First-principles data

CdAl in R-3m; PET-MAD-S 1.6 (machine-learned potential); elastic Debye temperature 235.6 K
InFeO3 in P63/mmc; LDA; volume 10.8 Å³ per atom [experiment: volume 11.67 Å³/atom (296 K, diffraction)]
Li3SeS2 in P4/mmm; MACE-MPA-0 (machine-learned potential); lowest optical phonon at the zone centre (negative if imaginary) -37.78 cm⁻¹
CoCu2Ga in P4mm; PET-OMat-S (machine-learned potential); lowest optical phonon at the zone centre (negative if imaginary) 146.4 cm⁻¹
Sr2HfTiO6 in Pmm2; PBE (remark: doubtful); hole mass (harmonic mean over directions) 1.394 m_e
Sb2S3 in R-3m, -1.5% biaxial strain in the (0001) plane, other dimensions held; PBE+D3 (remark: doubtful: it includes the strain energy of another functional's geometry); energy relative to the unstrained cell 12.11 meV/atom
PtFe5 in Cmmm; EAM (force field); shear modulus (Hill average) 91.85 GPa; Young's modulus (Hill average) 242.2 GPa
yttrium orthoscandate (YScO3) in P3m1; MACE-MPA-0 (machine-learned potential); volume 12.7 Å³ per atom
CrFe3O6 in R3; PBEsol; largest spin moment on one atom 3.626 μB
Ag2CuSn in P21/m, (001)-plane biaxial strain: -1.2%; PBE; longest distance from Sn to its first shell of neighbours 3.385 Å; strain normal to the (001) plane 2.051 %
full-Heusler MnRh2Ge; PBEsol; formation energy -0.39 eV per atom
In2AlP2As in Imm2, -1% uniaxial strain along [010]; PBEsol; computed band gap 1.01 eV